Compound	Symmetry	System	Functional	Mean atomic volume [Å³ per atom]	measured
LaLuAl2O6	P-3m1	at 12 GPa	DFT-PBEsol	11.6	-
NbTaSeTe₃	P3m1, trigonal	-	vdW-DF2	30.4	-
hafnium orthosilicate	P-42₁m, tetragonal	at 2.5 GPa	DFT-PBEsol	10.0	HfSiO4 (I41/amd) at ambient pressure: volume 10.73 Å³/atom (diffraction)
InGaN2	P3m1	-0.5% uniaxial strain along [0001]	GFN1-xTB (tight binding)	14.9	-